{"compound": "B2 SiCo", "system": "(1 1 0) facet, 17.7 Å film", "method": "WC", "net spin moment [Bohr magnetons per atom]": 0.23}
{"compound": "ordered Hf0.6Zr0.4N", "space_group": "C2/m, No. 12", "method": "GGA-PBE", "DOS near E_F (about ±0.4 eV) [states/eV per atom]": 0.310}
{"compound": "MoReS4", "system": "sheet", "method": "GGA-PBE", "DOS near E_F (about ±0.4 eV) [states/eV per atom]": 0.399}
{"compound": "Ba2TiSnO6", "space_group": "Amm2, No. 38", "method": "r²SCAN", "length of lattice vector a [Å]": 8.082, "unit-cell parameter b [Å]": 5.797, "lattice parameter c [Å]": 5.819}
{"compound": "GaAlNP", "space_group": "P3m1, No. 156", "method": "SevenNet-l3i5 (machine-learned potential)", "min. optical phonon freq. at Γ (imag. as negative) [1/cm]": 108.8}
{"compound": "Ba2ZrTiO6", "space_group": "Fm-3m, No. 225", "system": "neutral V(Ba), 30-atom cell", "method": "GGA-PBE", "average outward relaxation of the first-neighbor shell around the defect [Å]": 0.047, "greatest distance moved by any host atom [Å]": 0.086}
{"compound": "CoAg2Cu", "space_group": "P4mm, No. 99", "system": "(1 1 0) facet, 3.8 Å film", "method": "GGA-PBEsol", "electron work function [eV]": 4.71}
{"compound": "Bi3SbSe3Te3", "system": "nanosheet", "method": "GGA-PBEsol", "computed largest E_g near the Fermi energy [eV]": 0.831, "computed HOMO-LUMO energy gap ΔE_HL [eV]": 0.831}
{"compound": "Bi4Sb2Te9", "system": "neutral Bi(Sb) in a sheet, 30-atom cell", "method": "GGA-PBEsol", "electron affinity (EA) [eV]": 4.38}
{"compound": "CSi2N4", "space_group": "P21/m", "system": "(010) surface, 4.1 Å film", "method": "GGA-PBE", "computed E_g^dir [eV]": 0.912}
{"compound": "wurtzite AlN", "system": "(11-20) facet, 6.3 Å film", "method": "PET-OMat-S+D3(BJ) (machine-learned potential)", "surface energy γ [J/m^2]": 2.69}
{"compound": "ordered PbS0.5Se0.5", "space_group": "R3m, No. 160", "method": "PET-MAD-S 1.6 (machine-learned potential)", "average volume per atom [Å³/atom]": 28.1}
{"compound": "VWFe4Al2", "space_group": "P4/mmm, No. 123", "system": "Zn(Fe), 1 in 16", "method": "SevenNet-l3i5 (machine-learned potential)", "substitution energy E_sub [eV]": 0.84}
{"compound": "InGaAl2O6", "space_group": "R32, No. 155", "method": "SevenNet-0 (machine-learned potential)", "compression modulus [GPa]": 197}
{"compound": "ordered InP0.25As0.75", "space_group": "Pmm2, No. 25", "method": "PW91", "remark": "doubtful: it includes the strain energy of another functional's geometry", "heat of formation [eV atom⁻¹]": -0.23}
{"compound": "rutile GeO2", "system": "(0 0 1) facet, 8.7 Å film", "method": "GGA-PBE", "mean nearest-neighbour (NN) spacing [Å]": 1.838, "vertical distance between the film's topmost and bottommost nuclei [Å]": 7.638, "minimum nearest-neighbour distance [Å]": 1.809}
{"compound": "CuAu-ordered InGaP2", "space_group": "P-4m2", "method": "PET-MAD-S 1.6 (machine-learned potential)", "average volume per atom [Å³/atom]": 22.9}
{"compound": "Nb3N5", "space_group": "Cmcm", "system": "(001) surface, 15.5 Å film", "method": "PW91", "electron affinity (EA) [eV]": 3.71}
{"compound": "TaWS4", "space_group": "Cm, No. 8", "system": "nanosheet, 1 layer", "method": "PBE+D3(BJ)", "mean nearest-neighbour (NN) spacing [Å]": 2.433, "geometric thickness (center to center of the outermost atoms) [Å]": 3.181, "length of lattice vector a [Å]": 3.234, "unit-cell parameter b [Å]": 11.23}
{"compound": "Si3Ge2Sn", "space_group": "Imm2, No. 44", "method": "PET-OMAD-S (machine-learned potential)", "θ_D^el [K]": 341.0}
{"compound": "AgTe2Se", "space_group": "I4/mmm", "system": "(100) surface, 8.8 Å film", "method": "GGA-PBE", "DOS near E_F (about ±0.2 eV) [states/eV per atom]": 0.513}
{"compound": "stannite Cu2CdSnS4", "method": "r2SCAN+rVV10", "computed largest E_g near the Fermi energy [eV]": 0.427, "computed HOMO-LUMO energy gap ΔE_HL [eV]": 0.260, "measured": "band gap = 1.38 eV"}
{"compound": "GeSi2N4", "space_group": "P21/m, No. 11", "system": "(0 1 0) facet, 4.4 Å film", "method": "LDA", "ionization potential (IP) [eV]": 6.30}
{"compound": "h-GaTe", "system": "nanosheet, 1 layer", "method": "PBEsol+D3", "cleavage energy [J/m^2]": 0.32}
{"compound": "InBiBr6", "system": "nanosheet", "method": "PBE+D3", "remark": "doubtful: the cell and its end members may not have kept one structure", "mixing energy relative to isostructural BiBr3 and InBr3 sheets [meV per atom]": -1.046}
{"compound": "Ag2HgSiTe4", "space_group": "I-42m, No. 121", "system": "(1 0 0) facet, 6.3 Å film", "method": "GGA-PBEsol", "ionization potential (IP) [eV]": 5.10}
{"compound": "MoF3", "space_group": "R-3c, No. 167", "system": "Mn(Mo), 1 in 8", "method": "GGA-PBEsol", "remark": "doubtful", "largest local magnetic moment (spin contribution) [Bohr magnetons]": 4.381}
{"compound": "TiSnGe4O12", "space_group": "C2, No. 5", "method": "LDA", "remark": "doubtful: it includes the strain energy of another functional's geometry", "mixing energy relative to TiGe2O6 and SnGe2O6 in the C2/c structure [meV per atom]": -0.194}
{"compound": "orthorhombic GeS", "space_group": "Pnma", "system": "sheet, 2 layers", "method": "rev-vdW-DF2", "computed E_g^dir [eV]": 1.429, "measured": "bulk GeS (Pnma): smallest direct gap = 1.59 eV (single crystal, 295 K, photoreflectance)"}
{"compound": "ScBi2FeO6", "space_group": "R3, No. 146", "method": "GGA-PBE", "remark": "not the ground state; doubtful: it includes the strain energy of another functional's geometry", "heat of formation [eV atom⁻¹]": -1.77}
{"compound": "MoSeTe", "space_group": "Pmn21, No. 31", "system": "nanosheet, 4 layers", "method": "PET-MAD-S 1.6+D3(BJ) (machine-learned potential)", "cleavage energy [J/m^2]": 0.36}
{"compound": "NaScCl4", "space_group": "Pbcn", "system": "Br substituting for Cl (next to 1 Sc), 1 in 16", "method": "GGA-PBE", "length of lattice vector a [Å]": 6.388, "unit-cell parameter b [Å]": 15.68, "lattice parameter c [Å]": 6.428, "⟨d_NN⟩ at the dopant site [Å]": 2.566, "change in cell volume per atom [%]": 1.345}